First-principles data

triclinic CuInPbTe$_{3}$Se (space group P1), in the CuInSnTe$_{3}$Se lattice by PBEsol => electronic DOS in a window of about ±0.2 eV centered on the Fermi energy 0.287 states/eV per atom
Sb2S2Se (space group R-3m), -2.25% biaxial strain in the (0001) plane, other dimensions held by rVV10 => calculated E$_{g}$^dir 0.247 eV [measured: Sb2S2Se (alloy, Pnma): band gap 1.42 eV (film, optical transmission)]
Zr2TiS2Se4 (space group P-3m1) by r²SCAN+D3(BJ) => heat of formation -1.53 eV per atom
PdAlO2 (space group R-3m) by HSE06 => volume 10.3 Å³/atom
ilmenite cadmium metastannate, biaxially strained by +2.4% in the (10$\bar{1}$0) plane by HSE06 => calculated electronic band gap 2.62 eV [measured: unstrained CdSnO3 (ilmenite, R-3): band gap 3.07 eV]
tetragonal MgTaCo$_{2}$ (space group P4/mmm) by r²SCAN => heat of formation -0.09 eV per atom
BaSrN6Cl2 (space group Pm) by LDA (remark: doubtful: it includes the strain energy of another functional's geometry) => BaN$_{3}$Cl–SrN$_{3}$Cl mixing energy (P21/m endmembers as reference) 6.895 meV atom⁻¹
trigonal Li$_{2}$SrCaSb$_{2}$ (space group P$\bar{3}$m1) by PET-MAD-S 1.6 (machine-learned potential) (remark: without LO-TO splitting) => highest optical phonon frequency at Γ 375 1/cm
cubic CrGe$_{4}$ (space group Im$\bar{3}$m) by AM05 => volume 17.7 Å³/atom
monoclinic CdMgZnS$_{3}$ (space group Cc) by PBEsol => bulk elastic modulus 65 GPa
orthorhombic Rb$_{2}$TeS$_{2}$ (space group Cmc2$_{1}$) by r²SCAN+D4 => calculated E$_{g}$^dir 1.421 eV
monoclinic ScGe$_{2}$SbSe$_{4}$S (space group Cm) by LDA (remark: doubtful: it includes the strain energy of another functional's geometry) => ScGe$_{2}$SbSe$_{5}$–ScGe$_{2}$SbS$_{5}$ mixing energy (Cm endmembers as reference) 2.930 meV atom⁻¹